First-principles data

| Compound | Symmetry | System | Method | Remark | Result | expt. |
|---|---|---|---|---|---|---|
| Al4CO4 | Cmc21 | +1.5% uniaxial strain along [001] | hybrid DFT (HSE06) | - | unit cell dimension a 5.715 Å; unit cell dimension b 8.505 Å; cell length c 9.233 Å; crystal density 2.722 g/cm3; average nearest-neighbor distance 1.801 Å; minimum first-shell coordination distance d_min of C 1.905 Å | Al4CO4 (Cmc21): a = 5.76, b = 8.537, c = 9.121 Å (diffraction, on the paper's own axes) |
| Ca₂ScRuO₆ | Fm3̄m | - | DFT (PBEsol) | not the ground state; doubtful | minimum optical phonon frequency ω_min at the Γ point (imaginary modes negative) -211.1 cm⁻¹ | - |
| MgZnO₂ | Cmmm | under 1.5 GPa pressure | DSH | - | computed direct band gap 5.324 eV | MgZnO2 (alloy, P63mc): band gap = 4.5 eV (film) |
| Sc₂AlN₃ | I4/mmm | [001] axis strained uniaxially by +0.75% | hybrid DFT (HSE06) | - | computed bandgap 1.35 eV | - |
| ScZn₂ | P6̄2m | - | SevenNet-0 (machine-learned potential) | doubtful: it relaxed to a cell whose proportions differ from the given one's by over 8% | minimum optical phonon frequency ω_min at the Γ point (imaginary modes negative) 62.49 cm⁻¹ | - |
| Ba₂ZnSn | Fm3̄m | - | hybrid DFT (HSE06) | - | minimum optical phonon frequency ω_min at the Γ point (imaginary modes negative) 58.50 cm⁻¹ | - |
| ScZn₃GaO₆ | R3m | - | DFT (PBEsol) | - | V/N 11.4 Å³ per atom | - |
| Be₄Te₃O | P4̄3m | - | DFT (LDA) | - | formation energy -0.66 eV per atom | - |
| NaRbKSb | F4̄3m | - | hybrid DFT (HSE06) | - | formation energy -0.30 eV per atom | - |
| Zr₂Rh₆B | Fm3̄m | - | hybrid DFT (HSE06) | - | computed bandgap 0.00 eV | - |
| NaCaP | P6̄2m | - | TASK | - | effective mass of electrons 0.43 m_e | - |
| CrF₃ | R3̄c | - | mTASK | - | largest local magnetic moment (spin contribution) 3.060 Bohr magnetons | ordered moment = 3 μB (rhombohedral VF3 type, for Cr, neutron diffraction) |